Calculated properties

| crystal | symmetry | system | functional | result | measured |
|---|---|---|---|---|---|
| hexagonal Tm2YFe13B2 | P6/mmm | - | GGA-PBE | lattice constant a 5.006 Å; lattice constant c 10.99 Å | - |
| monoclinic NaVO2 | C2/m | +1% (001) biaxial strain | GGA-PBEsol | lattice constant a 5.125 Å; lattice constant b 2.935 Å; lattice constant c 5.674 Å; density 4.332 g/cm³; mean distance to the nearest neighbour 2.095 Å; shortest distance from O to its first shell of neighbours 2.016 Å | NaVO2 (C2/m): a = 5.222, b = 2.975, c = 5.649 Å (powder, 20 K, diffraction, on the paper's own axes) |
| Mn5CdSe | P4/mmm | -1.6% biaxial strain in the (001) plane | GGA-PBEsol | lattice constant a 3.759 Å; lattice constant c 6.942 Å; density 7.889 g/cm³; mean distance to the nearest neighbour 2.497 Å; shortest distance from Cd to its first shell of neighbours 2.658 Å; longest distance from Cd to its first shell of neighbours 2.692 Å | - |
| monoclinic MoW3S6Se2 | Cm | -1.6% uniaxial deformation along [001] | PBE+D3(BJ) | lattice constant a 25.20 Å; lattice constant b 3.194 Å; lattice constant c 5.425 Å; density 7.771 g/cm³; mean distance to the nearest neighbour 2.415 Å; shortest distance from S to its first shell of neighbours 2.384 Å | - |
| tetragonal WMoO6 | P4mm | - | GGA-PBE | lattice constant a 5.312 Å; lattice constant c 4.094 Å; density 5.402 g/cm³; mean distance to the nearest neighbour 1.812 Å | - |
| monoclinic SnGe7S2Se6 | Pm | +0.8% (001) biaxial strain | rev-vdW-DF2 | lattice constant a 4.390 Å; lattice constant b 3.917 Å; lattice constant c 22.05 Å; density 5.103 g/cm³; mean distance to the nearest neighbour 2.553 Å; shortest distance from Sn to its first shell of neighbours 2.681 Å | - |
| W2Mo2Se5Te3 | P3m1 | -1% uniaxial strain along [11-20] | rev-vdW-DF2 | lattice constant a 3.384 Å; lattice constant c 26.95 Å; density 8.358 g/cm³; mean distance to the nearest neighbour 2.591 Å; shortest distance from Te to its first shell of neighbours 2.712 Å; longest distance from Te to its first shell of neighbours 2.724 Å | - |
| Pr3Mn2Sb3O14 | R-3m | - | PBE+U | lattice constant a 7.611 Å; lattice constant c 17.84 Å | - |
| monoclinic Zn3CdSn2O8 | Pm | -2.4% uniaxial deformation along [001] | GGA-PBEsol | lattice constant a 5.364 Å; lattice constant b 3.295 Å; lattice constant c 9.392 Å; density 6.742 g/cm³; mean distance to the nearest neighbour 1.989 Å; shortest distance from Cd to its first shell of neighbours 2.080 Å | - |
| K4ZnP2 | C2221 | +1.5% biaxial strain in the (001) plane | r²SCAN | lattice constant a 5.789 Å; lattice constant b 9.902 Å; lattice constant c 15.65 Å; density 2.100 g/cm³; mean distance to the nearest neighbour 2.867 Å; shortest distance from Zn to its first shell of neighbours 2.191 Å | - |
| hexagonal ZrCo6Ge6 | P6/mmm | - | GGA-PBE | lattice constant a 5.068 Å; lattice constant c 7.779 Å; density 8.451 g/cm³; mean distance to the nearest neighbour 2.458 Å | a = 5.061, c = 7.808 Å (single crystal, X-ray diffraction), density 8.45 g/cm³ |
| rhombohedral Pb4SeTe3 | R-3m | -2.4% (0001) biaxial strain | LDA | lattice constant a 4.351 Å; lattice constant c 44.81 Å; density 8.751 g/cm³; mean distance to the nearest neighbour 3.113 Å; shortest distance from Te to its first shell of neighbours 3.164 Å; longest distance from Te to its first shell of neighbours 3.169 Å | - |